GaB2P3 (space group #36) by MACE-MPA-0 (machine-learned potential) => G_VRH 55.31 GPa, polycrystalline Young's modulus (Hill) 139.8 GPa, polycrystalline Poisson's ratio ν (Hill average) 0.264, Vickers hardness H_V from an empirical formula 8.352 GPa
Sb8Te3Se2S7 (space group #6) by PET-MAD-S 1.6+D3(BJ) (machine-learned potential) => G_VRH 10.28 GPa, polycrystalline Young's modulus (Hill) 26.95 GPa, max. Γ phonon freq. (computed cell) 319.6 cm^-1, energy of mixing ΔE_mix (reference states: Sb8Se5S7 and Sb8Te5S7, both in space group Pm) 1.529 meV per atom, polycrystalline Poisson's ratio ν (Hill average) 0.311
CuCo4IrMoW (space group #6) by PET-OMat-S (machine-learned potential) => G_VRH 112.3 GPa, polycrystalline Young's modulus (Hill) 291.8 GPa, max. Γ phonon freq. (computed cell) 264.9 cm^-1, energy of mixing ΔE_mix (reference states: WMoIrCo5 and WMoIrCu5, both in space group Amm2) 31.36 meV per atom, polycrystalline Poisson's ratio ν (Hill average) 0.299, polycrystalline longitudinal sound velocity 5.507 km s⁻¹
Zn6SeSTe4 (space group #21) by Stillinger-Weber (force field) => G_VRH 28.15 GPa, polycrystalline Young's modulus (Hill) 74.63 GPa, max. Γ phonon freq. (computed cell) 402.4 cm^-1, energy of mixing ΔE_mix (reference states: Zn3STe2 and Zn3SeTe2, both in space group I-4m2) 0.085 meV per atom, polycrystalline Poisson's ratio ν (Hill average) 0.326, polycrystalline longitudinal sound velocity 4.492 km s⁻¹
ordered Si0.5Ge2.5N4 (space group #82) by PET-OMat-S+D3(BJ) (machine-learned potential) => G_VRH 107.5 GPa, polycrystalline Young's modulus (Hill) 273.5 GPa, max. Γ phonon freq. (computed cell) 862.5 cm^-1, energy of mixing ΔE_mix (reference states: Ge3N4 and Si3N4, both in space group I-43d) 3.617 meV per atom, polycrystalline Poisson's ratio ν (Hill average) 0.273, Vickers hardness H_V from an empirical formula 16.23 GPa
ordered Ga0.5Al0.5N (space group #156) by r2SCAN => G_VRH 122.5 GPa, polycrystalline Young's modulus (Hill) 306.3 GPa, elastic stiffness constant C11 385.2 GPa, elastic stiffness constant C12 135.9 GPa, elastic stiffness constant C13 98.52 GPa, elastic stiffness constant C33 404.8 GPa
Cr2WMoSi8 (space group #2) by MACE-MPA-0 (machine-learned potential) => G_VRH 164.3 GPa, polycrystalline Young's modulus (Hill) 398.6 GPa, max. Γ phonon freq. (computed cell) 413.0 cm^-1, energy of mixing ΔE_mix (reference states: WCrSi4 and MoCrSi4, both in space group C2/m) 2.006 meV per atom, polycrystalline Poisson's ratio ν (Hill average) 0.212, polycrystalline longitudinal sound velocity 8.302 km s⁻¹
Nb2W2S5Se3 (space group P3m1) by PBE+D3(BJ) => G_VRH 33.82 GPa, polycrystalline Young's modulus (Hill) 85.10 GPa, elastic stiffness constant C11 195.8 GPa, elastic stiffness constant C12 53.73 GPa, elastic stiffness constant C13 9.17 GPa, elastic stiffness constant C33 71.88 GPa
CoFe3B2 (space group #42) by MACE-MPA-0 (machine-learned potential) => G_VRH 152.1 GPa, polycrystalline Young's modulus (Hill) 374.9 GPa
Ge by LDA => G_VRH 55.24 GPa, polycrystalline Young's modulus (Hill) 132.3 GPa, elastic stiffness constant C11 128.3 GPa, elastic stiffness constant C12 45.35 GPa, elastic stiffness constant C44 66.95 GPa, polycrystalline Poisson's ratio ν (Hill average) 0.198; vs measured: shear modulus = 53.82 GPa (cubic, 298 K), Young's modulus = 132 GPa, C11 = 129 GPa (single crystal, 300 K), C12 = 48 GPa (cubic, single crystal, 298 K), C44 = 68.16 GPa, Poisson's ratio = 0.27 (298 K)
WOSe (space group P-6m2) by rev-vdW-DF2 (remark: doubtful) => G_VRH 23.30 GPa, polycrystalline Young's modulus (Hill) 63.26 GPa, elastic stiffness constant C11 240.4 GPa, elastic stiffness constant C12 165.1 GPa, elastic stiffness constant C13 17.46 GPa, elastic stiffness constant C33 49.06 GPa
Al4AgNiCo2 (space group #47) by MACE-MPA-0 (machine-learned potential) => G_VRH 66.19 GPa, polycrystalline Young's modulus (Hill) 174.3 GPa
CoRhFe2 (space group #63) by MACE-MPA-0 (machine-learned potential) => G_VRH 83.20 GPa, polycrystalline Young's modulus (Hill) 220.2 GPa
Al2CS (space group #160) by PET-MAD-S 1.6 (machine-learned potential) => G_VRH 67.04 GPa, polycrystalline Young's modulus (Hill) 163.6 GPa, elastic stiffness constant C11 226.6 GPa, elastic stiffness constant C12 55.26 GPa, elastic stiffness constant C13 32.32 GPa, elastic stiffness constant C33 189.2 GPa
Hf2Ti2N4Br3Cl (space group Pm) by SevenNet-0+D3(BJ) (machine-learned potential) => G_VRH 24.75 GPa, polycrystalline Young's modulus (Hill) 62.25 GPa, max. Γ phonon freq. (computed cell) 694.4 cm^-1, energy of mixing ΔE_mix (reference states: HfTiN2Cl2 and HfTiN2Br2, both in space group P21/m) -2.829 meV per atom, polycrystalline Poisson's ratio ν (Hill average) 0.258
MoHfAs4 (space group #8) by PET-MAD-S 1.6 (machine-learned potential) => G_VRH 65.07 GPa, polycrystalline Young's modulus (Hill) 162.1 GPa, polycrystalline Poisson's ratio ν (Hill average) 0.245, polycrystalline longitudinal sound velocity 4.747 km s⁻¹, isotropic aggregate V_S 2.757 km s⁻¹, θ_D^el 344.0 K
ordered Cd0.5Hg0.5Te (space group #8) by r2SCAN => G_VRH 13.89 GPa, polycrystalline Young's modulus (Hill) 37.35 GPa, polycrystalline Poisson's ratio ν (Hill average) 0.345, polycrystalline longitudinal sound velocity 2.967 km s⁻¹, isotropic aggregate V_S 1.443 km s⁻¹, θ_D^el 147.0 K
ordered Zn0.75Cd0.25S (space group #215) by Stillinger-Weber (force field) => G_VRH 35.67 GPa, polycrystalline Young's modulus (Hill) 93.94 GPa, energy of mixing ΔE_mix (reference states: ZnS and CdS, both in space group F-43m) 9.970 meV per atom, polycrystalline Poisson's ratio ν (Hill average) 0.317, polycrystalline longitudinal sound velocity 5.561 km s⁻¹, isotropic aggregate V_S 2.880 km s⁻¹
In3As2Sb (space group #8) by MACE-MPA-0 (machine-learned potential) => G_VRH 18.15 GPa, polycrystalline Young's modulus (Hill) 48.11 GPa, polycrystalline Poisson's ratio ν (Hill average) 0.325, Vickers hardness H_V from an empirical formula 2.741 GPa
corundum (Al2O3) by MACE-MPA-0 (machine-learned potential) => G_VRH 143.8 GPa, polycrystalline Young's modulus (Hill) 357.5 GPa, elastic stiffness constant C11 446.9 GPa, elastic stiffness constant C12 154.6 GPa, elastic stiffness constant C13 112.4 GPa, elastic stiffness constant C33 437.3 GPa; vs measured: shear modulus = 163.1 GPa, Young's modulus = 380 GPa (corundum, synthetic), C11 = 497 GPa (trigonal, single crystal, 298 K, adiabatic), C12 = 163 GPa (corundum, single crystal, adiabatic), C13 = 112 GPa (sapphire, single crystal), C33 = 498 GPa (corundum, single crystal, 293 K, ultrasonic)
ordered LiCl0.75Br0.25 (space group #12) by PBEsol => G_VRH 22.04 GPa, polycrystalline Young's modulus (Hill) 54.15 GPa, polycrystalline Poisson's ratio ν (Hill average) 0.228, polycrystalline longitudinal sound velocity 4.913 km s⁻¹, isotropic aggregate V_S 2.915 km s⁻¹
LuY3O6 (space group #146) by PBEsol => G_VRH 66.47 GPa, polycrystalline Young's modulus (Hill) 173.8 GPa, max. Γ phonon freq. (computed cell) 585.8 cm^-1, energy of mixing ΔE_mix (reference states: Y2O3 and Lu2O3, both in space group R-3c) 0.357 meV per atom, polycrystalline Poisson's ratio ν (Hill average) 0.307, polycrystalline longitudinal sound velocity 6.132 km s⁻¹
cubic ZrC by SevenNet-l3i5 (machine-learned potential) => G_VRH 149.8 GPa, polycrystalline Young's modulus (Hill) 367.5 GPa, elastic stiffness constant C11 457.8 GPa, elastic stiffness constant C12 106.8 GPa, elastic stiffness constant C44 134.8 GPa; vs measured: shear modulus = 170 GPa (cubic, polycrystal, 293 K), Young's modulus = 395 GPa (298 K), C11 = 470 GPa (roughly, at room temperature, from phonon dispersion curves), C12 = 98.7 GPa (single crystal, 298 K, carbon-deficient, ZrC0.89 to ZrC0.94), C44 = 160 GPa (rock salt (B1))
InGa4P5 (space group Imm2) by PET-OMAD-S (machine-learned potential) => G_VRH 39.91 GPa, polycrystalline Young's modulus (Hill) 101.7 GPa